DFT results

Q: What does DFT-PBE give for InLiO (P4/mmm)?
A: The volume per atom is 13.9 Å^3/atom.

Q: What does DFT-PBEsol give for fcc Ni?
A: The volume per atom is 10.4 Å^3/atom.
Experiment gives it a volume of 10.94 Å³/atom (293 K, diffraction).

Task: estimate the DFT-PBE result for tetragonal AuPd (P4/nmm).
Answer: volume per atom 16.6 Å^3/atom

Q: What does PET-OMAD-S+D3(BJ) (machine-learned potential) give for orthorhombic Al$_4$AsSb$_3$ (Pmm2)?
A: The volume per atom is 26.6 Å^3/atom.

Task: estimate the PET-OMat-S (machine-learned potential) result for tetragonal Mg$_2$SO (P4/mmm).
Answer: volume per atom 14.1 Å^3/atom

Q: What does DFT-PBE give for zinc-blende InSb?
A: The volume per atom is 36.6 Å^3/atom.
As measured, it has a volume of 33.85 Å³/atom (diffraction).

Q: What does MACE-MPA-0 (machine-learned potential) give for zinc-blende GaAs (F$\bar{4}$3m)?
A: The volume per atom is 23.6 Å^3/atom.
As measured, it has a volume of 22.59 Å³/atom (diffraction).

Q: What does DFT-PBEsol give for monoclinic CdZn$_3$Se$_2$S$_2$ (Pm)?
A: The volume per atom is 22.1 Å^3/atom.